Calculated properties

Crystal & Space group & System & Functional & Remark & Calculated band gap [eV] & measured \\
\hline
Bi2O2Se & I4/mmm & -0.5% uniaxial strain along [100] & LDA & - & 0.3 & - \\
tetragonal Pt₆InGe & I4̄2m, tetragonal & - & LDA & - & 0.0 & - \\
trigonal HfTa₂C₃ & P3̄m1, trigonal & - & HSE12s & - & 0.0 & - \\
rhombohedral Mg₄ZnSe₅ & R3m, rhombohedral & - & HISS & - & 3.5 & - \\
IrGaAl2 & Cmcm & - & LDA & - & 0.0 & - \\
tetragonal Al₂PSb & I4̄2d, tetragonal & - & PBEsol & - & 1.1 & - \\
trigonal BaRhSiO₆ & P312, trigonal & - & HSE06 & doubtful & 0.7 & - \\
trigonal Al₃P₂As & P3m1, trigonal & uniaxial [11̄00] strain of -0.75% & WC & - & 1.1 & - \\
cubic CsVN₂ & Fd3̄m, cubic & - & rev-vdW-DF2 & - & 0.5 & - \\
orthorhombic SiGe & Pmm2, orthorhombic & - & evGW0@PBEsol & - & 0.9 & Si0.5Ge0.5 (alloy, amorphous): optical gap = 1.45 eV (film, hydrogenated a-Si,Ge:H, about 50 at.% Ge, glow discharge, Tauc plot) \\
monoclinic Ge₄Te₄SSe₃ & Cm, monoclinic & - & HISS & - & 0.0 & - \\
trigonal WMoN₂ & P3m1, trigonal & - & HSE06 & - & 0.0 & - \\
monoclinic Cu₂HgCl₂Br₂ & C2, monoclinic & - & LDA & doubtful: the gap is so narrow that the bands may be crossed or inverted & 0.1 & - \\
rhombohedral Na₂PbHgCl₆ & R3, rhombohedral & - & HSE06 & - & 3.4 & - \\
AgYSSe & R3m & - & HISS & - & 3.2 & - \\
trigonal BaCd₂N₂ & P3̄m1, trigonal & - & GAM & - & 0.0 & - \\
rhombohedral Ga₅Al₂P₃Sb₄ & R3m, rhombohedral & +3% isotropic strain within the (0001) plane & HSE12s+SOC & - & 0.0 & - \\
SiSH2 & Cm & - & r2SCANh & - & 2.8 & - \\
cubic CaCl₂ & Fm3̄m, cubic & - & r2SCAN & - & 5.4 & CaCl2 (Pnnm): band gap = 10.5 eV (single crystal, XPS and quantum yield) \\
monoclinic Ca₄Si₂Se₇S & Pm, monoclinic & +1.6% biaxial strain in (100), no Poisson relaxation & HSE06 & - & 3.4 & - \\
Ti4V4C3N & I4mm & - & HSE06 & - & 0.0 & - \\
cubic YRhTe & F4̄3m, cubic & -1.6% isotropic strain within the (111) plane & r2SCAN & - & 0.6 & - \\
orthorhombic CuAuIn & Imma, orthorhombic & - & HSE06 & - & 0.0 & - \\
monoclinic Y₂TaNbSe₈ & C2, monoclinic & - & rev-vdW-DF2 & - & 0.0 & - \\
tetragonal Hf₅BN₄ & I4/m, tetragonal & - & HSEsol & - & 0.0 & - \\
Mg2Cd3Te5 & I-4m2 & +0.8% uniaxial strain along [100] & PBEsol & - & 1.2 & Cd0.6Mg0.4Te (alloy, F-43m): band gap = 2.35 eV (film, 5 K) \\
CsGaBr3 & C2/m & - & r2SCAN & - & 3.4 & - \\
tetragonal FeO₂ & P4₂nm, tetragonal & uniaxial [100] strain of +1.6% & PBE0 & - & 2.0 & - \\
monoclinic ScGaAl₂N₄ & P2/m, monoclinic & - & PBEsol & - & 1.6 & - \\
Nb6InSn & Pm-3 & +2% uniaxial strain along [001] & r2SCAN+rVV10 & - & 0.0 & - \\
rhombohedral Zr₃N₂ & R3̄m, rhombohedral & P = 4.5 GPa & HISS & - & 0.0 & - \\
orthorhombic Sr₃SnS₄ & Pmm2, orthorhombic & P = 6 GPa & LDA & - & 0.3 & - \\